Calculated properties

ordered Ba0.5Sr0.5O2 (C2/m, #12), m/n superlattice, m = 1, n = 1 by LDA (remark: doubtful: it includes the strain energy of another functional's geometry) => heat of formation -2.21 eV/atom
Pb2CdSnSe2S2 (Pm, #6), m/n superlattice, m = 1, n = 1 by r2SCAN => mean atomic volume 25.8 Å³/atom
HfZrAl3 (C2, #5), m/n superlattice, m = 4, n = 4 by r2SCAN => density of states N(E) averaged over approximately EF ± 0.4 eV 0.492 states/eV per atom
SrRhNiBi2 (P4/nmm, #129) by r2SCAN => mean atomic volume 23.3 Å³/atom
Ag2AlGaS4 (P222_1, #17), m/n superlattice, m = 2, n = 2 by PET-OMAD-S+D3(BJ) (machine-learned potential) => bulk modulus 76 GPa
Ba2AgIrS4 (Amm2), 2 + 2 superlattice by HSE12+SOC => density of states N(E) averaged over approximately EF ± 0.4 eV 0.195 states/eV per atom
ZrMnGeC (P-6m2) by PBEsol => density of states N(E) averaged over approximately EF ± 0.4 eV 0.475 states/eV per atom, spin polarization near the Fermi level -16.35 %, maximum spin magnetic moment on a single atom 1.242 Bohr magnetons
AgGaSeS (P-4m2, #115), m/n superlattice, m = 2, n = 2 by PBEsol => heat of formation -0.43 eV/atom
InAu3Sb (Pmmn, #59) by TM => density of states N(E) averaged over approximately EF ± 0.4 eV 0.391 states/eV per atom
Ba3PtAu8 (R-3m) by PBEsol => mean atomic volume 22.0 Å³/atom
TiSiO4 (titanium orthosilicate) (I4_1md, #109) by MS1 => hole eff. mass (directional harmonic avg.) 1.576 m0
HfGeO4 (hafnium germanate) (I4_1/amd, #141) by HSE06 => heat of formation -2.76 eV/atom
MnCo2Ge (Fm-3m) by r2SCAN => heat of formation -0.29 eV/atom; vs expt.: formation enthalpy -127 kJ/mol (give or take 0.031, at 298 K, by direct synthesis calorimetry)
SnPbTe2 (P4/nmm, #129), m/n superlattice, m = 4, n = 4 by HSE06 => mean atomic volume 33.4 Å³/atom
TaNbRu2Co2Al2 (P-4m2, #115), m/n superlattice, m = 1, n = 1 by LDA => density of states N(E) averaged over approximately EF ± 0.4 eV 0.811 states/eV per atom, spin polarization near the Fermi level 11.41 %, maximum spin magnetic moment on a single atom 0.347 Bohr magnetons
La2PdPtGe4 (Amm2, #38), m/n superlattice, m = 1, n = 1 by MACE-MPA-0 (machine-learned potential) => ω_max(Γ) of the simulation cell 221.8 cm-1
BaAu2Ga2 (P4/nmm, #129) by MACE-MPA-0 (machine-learned potential) => elastic constant C44 24.05 GPa, Poisson's ratio νH in the Hill approximation 0.333, polycrystalline longitudinal sound velocity 2.974 km s⁻¹, isotropic aggregate VS 1.488 km s⁻¹, θD from the mean sound velocity 173.1 K
NbIr3 (P63/mmc) by r2SCAN => density of states N(E) averaged over approximately EF ± 0.4 eV 0.388 states/eV per atom
Cs3Cu2I (P4/mmm, #123) by MACE-MPA-0 (machine-learned potential) => heat of formation -0.24 eV/atom
TaNbPd6 (P21/m), 2 + 2 superlattice by r2SCAN => average bond length from Nb to its 12 closest atoms 2.788 Å, average bond length from Ta to its 12 closest atoms 2.783 Å
TaSeS (Cm, #8) by r2SCAN+D3(BJ) => average bond length from Ta to its 6 closest atoms 2.527 Å
Li2SiS3 (Cc, #9) by r2SCAN50 => calculated energy band gap 6.78 eV
Sn2ZnCdTe4 (P3m1), 1 + 1 superlattice by r2SCAN+rVV10 (remark: doubtful: the gap is so narrow that the bands may be inverted) => hole eff. mass (directional harmonic avg.) 0.309 m0
Sr2AgMg (P21/m) by PET-MAD-S 1.6 (machine-learned potential) => heat of formation -0.15 eV/atom